Pb₃Ge₂HgTe₆ [C2/m] by r²SCAN => mean atomic volume 31 Å³/atom
LuNaTe₂ [P3̄m1] by PET-OMat-S (machine-learned potential) => mean atomic volume 31 Å³/atom
Ca2AuNi2 [Immm] by AM05 => mean atomic volume 19 Å³/atom
Al₄Sn₃InLa₂ [Amm2] by r²SCAN (remark: doubtful: it relaxed to a cell whose proportions differ from the given one's by over 8%) => mean atomic volume 25 Å³/atom
ordered CdSe₀.₆Te₀.₄ [R3m] by HSE => mean atomic volume 31 Å³/atom
HgZnS2 [Pna21], -1% biaxial strain in the (001) plane by HSE => mean atomic volume 22 Å³/atom
wurtzite CdTe [P63mc], +0.5% uniaxial strain along [0001] by LDA => mean atomic volume 33 Å³/atom; vs observed: unstrained CdTe (F-43m): volume 34.01 Å³/atom (diffraction)
ordered Sn₀.₂₅Ge₀.₁₂₅Si₀.₆₂₅ [P3m1], ε_biax = +0.8% in the (0001) plane by GFN1-xTB (tight binding) => mean atomic volume 25 Å³/atom